orthorhombic Ta$_3$WAl$_{12}$ [Immm] was studied in PET-OMAD-S (machine-learned potential), where its volume equals 15.4 Å³ per atom.
orthorhombic Mg$_3$Ag$_3$Zn$_2$ [Immm] was studied in r²SCAN, where its volume equals 17.1 Å³ per atom.
Within GAM, Cu2InSn [Pmc21] (remark: doubtful: it relaxed to a cell whose proportions differ from the given one's by over 8%) is found to have an energy of formation of 0.02 eV per atom.
Within BEEF-vdW, monoclinic VB$_2$F$_8$ [C2/m] is found to have a largest spin moment on one atom of 2.725 μB.
Within HISS, orthorhombic ordered Sn$_{0.125}$Ge$_{0.125}$Si$_{0.75}$ [Pmm2] is found to have a calculated widest gap near the Fermi level of 1.040 eV and a calculated gap between filled and empty levels of 1.040 eV.
La4Cu6ZnCdSn8 [I-42m] was studied in PET-MAD-S 1.6 (machine-learned potential), where its transverse speed of sound in a polycrystal equals 1.724 km/s and its elastic Debye temperature equals 206.1 K.
A neutral Mn vacancy in HfMnO4 [P2/c] (24-atom cell) was studied in HSE06 (remark: not the ground state; doubtful), where its calculated widest gap near the Fermi level equals 0.877 eV, its calculated gap between filled and empty levels equals 0.595 eV, its net spin moment of the cell equals 5 μB and its largest spin moment on one atom equals 2.880 μB.
Within AM05, tetragonal Ag$_2$Cu$_3$ [P4$_2$/m] is found to have a density of states within about 0.4 eV of the Fermi level of 0.283 states/eV per atom.
Within r²SCAN, a (0 0 1) slab of monoclinic LiBa$_2$AlS$_4$ [P2$_1$/m] (15.6 Å thick layer) is found to have an electron affinity of 1.44 eV.
A (1 1 0) slab of monoclinic In$_6$P$_2$As$_3$Sb [P2/m] (3.4 Å thick layer) was studied in r²SCAN, where its surface energy equals 0.67 J/m².
monoclinic Pt$_4$Au [C2/m] was studied in vdW-DF-cx, where its calculated band gap equals 0.00 eV.
Within r²SCAN, orthorhombic ordered CoGe$_{1.5}$Sn$_{0.5}$ [Aem2] is found to have a calculated band gap of 0.00 eV.
Within LAK, the (110) surface of Rb2CuCl2Br2 [Cmce] (9.8 Å film) is found to have a largest spin moment on one atom of 0.553 μB.
Sr substituting for Ba in BaTiBi3 [P63/mmc] (1 in 6) was studied in BLYP, where its density of states within about 0.4 eV of the Fermi level equals 0.647 states/eV per atom.
tetragonal LaMn$_2$GeSi [I4mm] was studied in PBEsol+DMFT, where its largest lasting moment of a d shell in the paramagnet equals 2.134 μB and its largest instantaneous moment of a d shell equals 2.749 μB.
The (100) surface of Mg2ScZn [I4/mmm] (6.8 Å film) was studied in LDA (remark: doubtful: it includes the strain energy of another functional's geometry), where its surface energy equals 1.21 J/m².
Within HSE06, the (11-20) surface of Cs2LiIrBr6 [P-3m1] (7.4 Å film) is found to have a mean distance to the nearest neighbour of 2.714 Å, a distance between the film's outermost nuclei of 6.960 Å and a shortest distance between two atoms of 2.482 Å.
a hexagonal ErH3O3(0001) slab [P6_3/m] (5.2-Å-thick slab) was studied in MACE-MPA-0 (machine-learned potential) (remark: not the ground state), where its surface energy equals 0.75 J/m².
Sr2Ag4TeS3 [Amm2] was studied in BEEF-vdW, where its hole mass (harmonic mean over directions) equals 0.804 m_e.
Within HSE06, Ru substituting for Co in B2 CoAl [Pm-3m] (1 in 16) is found to have a substitution energy of -1.21 eV.
Within HSE06, Cl incorporated on the Br sublattice (5-fold site) in orthorhombic Na$_2$FeBr$_4$ [Cmmm] (doped with 6.25% chlorine) is found to have a lattice constant a of 8.582 Å, a lattice constant b of 11.67 Å, a lattice constant c of 4.006 Å, a mean distance from the doped site to its 5 nearest neighbours of 2.807 Å and a change in volume per atom of -1.142 %.
A neutral Pt vacancy in cubic MoPtNi$_4$ [F-43m] (24-site supercell) was studied in HSE06, where its density of states within about 0.4 eV of the Fermi level equals 0.673 states/eV per atom.
Within r²SCAN, Cd incorporated on the Sn sublattice in ilmenite zinc metastannate (doped with 12.5% cadmium) is found to have a calculated widest gap near the Fermi level of 1.713 eV and a calculated gap between filled and empty levels of 0.294 eV. Measurements on undoped ZnSnO3 (R-3) find an optical gap of 3.7 eV (at an unstated temperature, by optical absorption).
A (1 1 0) slab of tetragonal VNi$_2$Zn [P4/mmm] (3.6 Å thick layer) was studied in r²SCAN, where its density of states within about 0.2 eV of the Fermi level equals 1.025 states/eV per atom.